When the (11-20) facet of trigonal In2PAs (P3m1) (6.4 Å thick) is calculated with HSE03, the calculated band gap Eg is 1.61 eV. Measurements on undoped ZrO2 (phase not stated) find a band gap of 5.68 eV. We ran HSEsol on N substituting for O in anatase-type ZrO2 (1/20 substitution) (remark: doubtful) and found that its calculated maximum bandgap in the neighbourhood of the Fermi energy is 2.489 eV. When Se substituting for P in monoclinic Nb4As3P (Cm) (1/6 substitution) is calculated with r2SCAN+D3(BJ)-ATM (remark: doubtful: it includes the strain energy of another functional's geometry), the substitution energy is 0.53 eV. When monoclinic ZrHf2CN2 (C2) is calculated with DFT-r2SCAN, the formation energy from the elements is -1.70 eV per atom. Measurements on C (graphene, P63/mmc) find a work function of 4.34 eV (monolayer, film). We ran DFT (LDA) on a two-dimensional (2D) nanosheet of orthorhombic C (Fmmm) (1L) and found that its vacuum work function is 4.48 eV. When a neutral C vacancy in cubic Sn3SiC4 (P-43m) (32-atom supercell) is calculated with DFT-PBE, the average outward breathing displacement of the defect's nearest neighbours is -0.039 Å and the max. displacement of host atoms is 0.145 Å. In experiments on GeO2 (P3221), the volume is 13.54 Å³/atom (298 K, diffraction). When alpha-quartz GeO2 (P3_221) is calculated with DFT-PBEsol, the average volume per atom is 13.6 Å3/atom. We ran DFT-PBEsol on the (110) facet of orthorhombic TiWSi4 (F222) (4.0 Å thick) and found that its vacuum work function is 4.31 eV. We ran DFT-PBEsol on cubic BaSrTi2O6 (Fm-3m) and found that its formation energy from the elements is -3.24 eV per atom. When W2SSe3 (Pmn21) is calculated with PBE+D3(BJ), the unit cell dimension a is 3.248 Å, the unit cell dimension b is 12.68 Å and the unit cell dimension c is 5.620 Å. When a neutral In vacancy in CuPt-ordered InGaAs2 (R3m) (28-atom cell) is calculated with DFT-PBEsol, the average outward breathing displacement of the defect's nearest neighbours is -0.425 Å and the max. displacement of host atoms is 0.508 Å. When orthorhombic VWGe2Si2 (Cmmm) is calculated with PET-OMat-S (machine-learned potential), the lowest ω_opt(Γ) (< 0 if imaginary) is 127.4 cm⁻¹. When monoclinic Al2In2P2AsSb (Pm) is calculated with DFT-r2SCAN, the electron effective mass is 0.13 m_0. We ran DFT-PBE on monoclinic Ti4N4SO (Cm) and found that its electron effective mass is 1.01 m_0. We ran DFT-PBE on YSc2AlN4 (Cmmm) and found that its bulk elastic modulus is 191 GPa. We ran LAK on the (10-10) facet of hexagonal Hf3Sb2S3 (P-62m) (18.8 Å thick) and found that its vacuum work function is 4.48 eV.